* Sn2ZnO3 (tin zinc oxide) (Pmmn, #59): SOGGA hole mass (harmonic mean over directions) 0.568 m_e
* delafossite silver aluminum oxide (R-3m, #166), Ga substituting for Ag (Ga_Ag), 1/7 substitution: DSH calculated widest gap near the Fermi level 2.330 eV, calculated gap between filled and empty levels 2.330 eV; vs lab value: undoped AgAlO2 (R-3m): optical gap 3.6 eV (powder, diffuse reflectance)
* orthorhombic cobalt diselenide (Pnnm, #58), (010) slab, 14.3 Å thick: HSE work function 5.29 eV
* In2MnNiO6 (P21/c), (010) surface, 10.6 Å film: r²SCAN+rVV10 electron affinity 4.96 eV
* rock-salt lanthanum monotelluride: r²SCAN+SOC density of states within about 0.4 eV of the Fermi level 0.653 states/eV per atom
* Sc4InC2S (P-6m2, #187): GGA-PBEsol elastic constant C33 202.3 GPa, elastic constant C44 54.22 GPa, Poisson's ratio (Hill average) 0.233, longitudinal speed of sound in a polycrystal 6.630 km/s, transverse speed of sound in a polycrystal 3.911 km/s, elastic Debye temperature 506.2 K
* intermetallic MgRhPdZn (F-43m, #216), Cd substituting for Mg (Cd_Mg), 1/8 substitution: GGA-PBEsol substitution energy 0.94 eV
* YInV2O8 (I-4m2), Ta substituting for V (site 2 of 2), 1 in 6: GGA-PBEsol substitution energy -0.47 eV
* niobium monoxide (Pm-3m, #221), (110) slab, 9.9 Å thick: GGA-PBEsol surface energy 2.74 J/m²
* SbTeSe (C2/m), (100) surface, 18.8 Å film: HSE12s calculated band gap 0.00 eV
* Ti2PBi (P63/mmc, #194), neutral Bi-on-P antisite defect (Bi_P), 32-atom supercell, elemental reference states: r²SCAN formation energy 3.50 eV
* intermetallic YRhZn2Cd2 (Imm2, #44): r²SCAN volume 17.9 Å³ per atom
* intermetallic Hf2TiGa2 (P4/mbm, #127): GGA-PBEsol transverse speed of sound in a polycrystal 2.856 km/s, elastic Debye temperature 360.4 K
* GeSeTe (I212121, #24): GGA-PBEsol onset of strong absorption (10 per μm) 1.414 eV, reflectance at 589 nm 37.30 %, refractive index at 589 nm 3.119, extinction coefficient at 589 nm 1.712, refractive index at 193 nm 1.409, extinction coefficient at 193 nm 1.938
* In3AlO6 (P-6m2), P substituting for O (next to 4 In), 1 in 18: GGA-PBEsol net spin moment of the cell 1 μB, largest spin moment on one atom 0.455 μB
* intermetallic TiAu4 (C2/m, #12), Cd substituting for Au (Cd_Au), 1/24 substitution: HSE (remark: doubtful: the average over energy may be far from the value at the Fermi level itself, and can even change the other way) density of states within about 0.4 eV of the Fermi level 0.503 states/eV per atom